Calculated properties

1. rock-salt RbBr (Fm-3m): DFT (PBEsol) (remark: without LO-TO splitting) highest Γ-point phonon frequency 86 cm^-1 [lab value: RbBr (Fm-3m): highest zone-centre phonon = 88 cm⁻¹ (film, far-infrared transmission)]
2. ScTaO4 (Pnc2), +1.6% uniaxial strain along [001]: MACE-MPA-0 (machine-learned potential) lowest optical phonon frequency at Γ (imaginary shown as negative) 122.0 cm^-1
3. Al2Ga2InP5 (Imm2), -1.2% equibiaxial strain in (010): PET-OMat-S (machine-learned potential) strain energy 2.979 meV per atom, average in-plane stress (tensile positive) -1.870 GPa
4. AlGaIn2O6 (R3), external pressure of 10 GPa: PBE+D4 computed smallest direct gap 2.317 eV
5. PtInAl (F-43m): DFT-LDA (remark: without LO-TO splitting) highest Γ-point phonon frequency 228 cm^-1
6. Sn2SSe (Amm2): rev-vdW-DF2 electron effective mass 0.20 m_0
7. Pt2S2SeTe (C2/m): r2SCAN+D3(BJ) DOS within ~0.4 eV of E_F 0.165 states/eV per atom
8. PtCo3Si4 (R3): LAK DOS within ~0.2 eV of E_F 0.431 states/eV per atom
9. wurtzite GaP, +1% equibiaxial strain in (10-10): CHGNet 0.3.0 (machine-learned potential) V/N 20.9 Å³/atom [lab value: unstrained GaP (F-43m): volume = 20.24 Å³/atom (diffraction)]
10. SnSi4C5 (Imm2), -4.5% equibiaxial strain in (001): HSE06@PBE computed smallest direct gap 1.954 eV
11. MnCrY2O6 (P21/c): PBE+U V/N 11.5 Å³/atom
12. MoK3F6 (Fm-3m), external pressure of 15 GPa: vdW-DF-cx net magnetic moment μ 0.30 Bohr magnetons per atom
13. PtPd (P4/mmm), lattice fixed to that of NiPt: DFT (PBEsol) DOS within ~0.2 eV of E_F 1.340 states/eV per atom, ⟨v_F⟩ 4.382 10⁵ m/s
14. Ni2SrAs2 (I4/mmm): DFT (PBE) DOS within ~0.2 eV of E_F 0.615 states/eV per atom
15. LaCsO2 (P4mm): MACE-MPA-0 (machine-learned potential) (remark: doubtful: it relaxed to a cell whose proportions differ from the given one's by over 8%) modulus of rigidity (Hill average) 9.77 GPa, E_Hill 26.22 GPa, second-order elastic constant C11 52.43 GPa, second-order elastic constant C12 49.81 GPa, second-order elastic constant C13 14.06 GPa, second-order elastic constant C33 26.31 GPa
16. ThAu (Cmcm): DFT (r2SCAN) DOS within ~0.2 eV of E_F 1.038 states/eV per atom, ⟨v_F⟩ 3.383 10⁵ m/s